## monoclinic PtNi₃GeSi₃ (Pm), uniaxially strained by +1% along [100]
GGA-PBEsol results
mean density of states in a window of roughly ±0.2 eV centred on EF: 0.310 states/eV per atom
strain energy Es: 0.631 meV/atom
uniaxial tensile stress (negative in compression): 1.395 GPa

## ZnGeTi2O6 (R3)
HSE03 results
calculated smallest direct gap: 2.635 eV

## trigonal ordered TlAlS₀.₅Se₁.₅ (P3m1)
PET-OMAD-S+D3(BJ) (machine-learned potential) results
formation energy: -0.38 eV/atom

## tetragonal BiCoO₃ (P4mm), P = 5 GPa
GGA-PBEsol results
atomic volume: 10.8 Å³/atom

## rhombohedral ordered Au₃Ga₀.₅Al₀.₅F₆ (R-3m)
GGA-PBEsol results
formation energy: -1.23 eV/atom

## trigonal ordered Cd₀.₅Zn₀.₅Se (P3m1), biaxially strained by +0.5% in the (0001) plane
GGA-PBEsol results
remark: without LO-TO splitting
highest optical phonon frequency at Γ: 210 cm⁻¹

## wurtzite GaSb (P63mc), started as Cmc21
PET-MAD-S 1.6 (machine-learned potential) results
energy difference ΔE with respect to the Pm-3m phase: -501.3 meV/atom

## cubic ordered Sc₀.₇₅Al₀.₂₅N (P-43m), uniaxially strained by -1.5% along [110]
B3LYP results
calculated energy band gap: 4.10 eV

## NaCl-type LaP
LDA results
arithmetic mean of the Voigt and Reuss shear moduli: 49.42 GPa
E_VRH: 123.8 GPa
C11: 193.8 GPa
C12: 27.83 GPa
C44: 34.45 GPa

## Ge2SeTe (Cm), Cm order with 56% unlike pairs
GGA-PBEsol results
atomic volume: 24.0 Å³/atom

## hexagonal Ni₂SnBi (P-6m2)
TPSS results
calculated energy band gap: 0.00 eV

## NaCl-type HfC
vdW-DF2 results
mean density of states in a window of roughly ±0.2 eV centred on EF: 0.140 states/eV per atom

## InGaAlP3 (C2221)
r2SCAN+SOC results
remark: doubtful: it includes the strain energy of another functional's geometry
formation energy: -0.53 eV/atom

## trigonal PbZnS₂ (P3m1)
optB88-vdW results
formation energy: -0.68 eV/atom

## RbYCdN2 (Ima2)
PET-MAD-S 1.6 (machine-learned potential) results
formation energy: -0.39 eV/atom

## rhombohedral SbFeO₃ (R3m)
PBE+U results
maximum site-projected spin moment: 4.175 μ_B

## trigonal ordered Hg₀.₅Zn₀.₅Se (P3m1), P = 1.5 GPa
GGA-PBEsol results
atomic volume: 25.0 Å³/atom

## alpha-CuAlCl₄
GGA-PBE results
formation energy: -1.23 eV/atom

## tetragonal ordered Zn₀.₈Hg₀.₂S (I-4m2)
GGA-PBE results
volumetric mass density: 4.827 g cm⁻³
mean NN distance: 2.385 Å
lattice parameter a: 3.910 Å
lattice parameter c: 28.01 Å
Zn-site bond length averaged over the 4 nearest neighbours: 2.366 Å

## monoclinic Ta₇WC₆Si₂ (Cm), uniaxially strained by +0.8% along [001]
MACE-MPA-0 (machine-learned potential) results
strain energy Es: 0.585 meV/atom
uniaxial tensile stress (negative in compression): 1.851 GPa

## rock salt CaO (Fm-3m)
revPBE+D3(BJ) results
atomic volume: 13.6 Å³/atom
lab value: volume 13.92 Å³/atom (300 K, diffraction)

## SnSe, two-dimensional (2D) nanosheet, +1.5% in-plane biaxial strain
MACE-MPA-0 (machine-learned potential) results
lowest zone-centre optic mode frequency (negative when imaginary): 42.91 cm⁻¹

## cubic BaZrO3 (Pm-3m)
GGA-PBE results
formation energy: -3.29 eV/atom
lab value: formation enthalpy -1780 kJ/mol (298 K, Barin's thermochemical tables)

## orthorhombic HfSi₂O₆ (C222), P = 12 GPa
SevenNet-0 (machine-learned potential) results
atomic volume: 15.4 Å³/atom

## rhombohedral InYN₂ (R3m)
TPSS results
calculated smallest direct gap: 0.712 eV

## trigonal Si₃Ge₂Sn (P3m1), uniaxially strained by +1% along [0001]
GGA-PBE results
mean density of states in a window of roughly ±0.2 eV centred on EF: 0.077 states/eV per atom
strain energy Es: 0.989 meV/atom
uniaxial tensile stress (negative in compression): 1.291 GPa

## InSe, sheet, +2.4% biaxial strain in its plane
rSCAN results
IP: 6.17 eV

## monoclinic ordered ZnSe₀.₅Te₀.₅ (Pm), Pm-type order, 44% pairs of dissimilar atoms
LDA results
remark: doubtful: it includes the strain energy of another functional's geometry
energy per atom referenced to the Pm-ordered phase with 56% unlike pairs: 7.383 meV/atom

## HfSnS₂Se₂, two-dimensional (2D) nanosheet, -3% in-plane uniaxial strain perpendicular to the shortest lattice vector
PBE+SOC results
calculated energy band gap: 0.00 eV

## cubic Li₃WF₆ (Fm-3m)
GGA-PBEsol results
mean density of states in a window of roughly ±0.2 eV centred on EF: 1.559 states/eV per atom

## WMoGe2Si2 (Cm)
SCAN results
atomic volume: 14.1 Å³/atom

## trigonal ordered In₀.₁₂₅Ga₀.₈₇₅N (P3m1)
PBE0@PBE results
calculated smallest direct gap: 2.759 eV